Simulation summary

According to rev-vdW-DF2, Br2 Mn1 O2 Ti1 in Pmm2 (uniaxially strained by +1% along [100]) has a largest spin moment on one atom of 4.309 μB, an energy relative to the unstrained cell of 0.643 meV/atom and a uniaxial stress, positive in tension of 1.193 GPa. At the PW91 level, C1 S1 Tl2 V1 in P-6m2 (FM spin arrangement) (remark: doubtful) shows a largest spin moment on one atom of 1.009 μB. At the WC level, a 2D slab of chromic bromide shows a largest spin moment on one atom of 3.240 μB. According to LDA, alpha-quartz-type FePO4 in P3121 (remark: not the ground state) has a largest spin moment on one atom of 3.851 μB. As measured, FePO4 (Pnma) has an ordered moment of 4.15 μB (for Fe, at 2 K, by neutron diffraction, on a powder). At the GGA-PBEsol level, Gd2O3 in P-3m1 (on the lattice of La2O3) shows a largest spin moment on one atom of 6.786 μB. According to r²SCAN, Bi4 Co3 Cr1 O12 in R3 has a largest spin moment on one atom of 2.870 μB. At the HSE level, Lu2MoN2O2 in P-6m2 (at 2.5 GPa) shows a largest spin moment on one atom of 0.799 μB. According to MS2, Fe2 O6 Ru1 Sc1 in R3 has a largest spin moment on one atom of 1.044 μB. At the r²SCAN level, Cu8 O6 V1 in P63cm shows a largest spin moment on one atom of 1.570 μB. According to GGA-PBE, Hf1 Ni2 O6 Sn1 in R3 has a largest spin moment on one atom of 1.585 μB. According to rSCAN, a 2D slab of Br6 Cr1 Fe1 (+1.6% in-plane biaxial strain) (remark: not the ground state) has a largest spin moment on one atom of 3.912 μB. According to r²SCAN, Cd4MnSe5 in R3m (at 4 GPa) has a largest spin moment on one atom of 4.384 μB.